DFT results

When rhombohedral GaLaO3 (space group #167) is calculated with SCAN0, the calculated minimum direct energy gap is 6.807 eV. In experiments on GaLaO3 (Pnma), the band gap is 4.4 eV.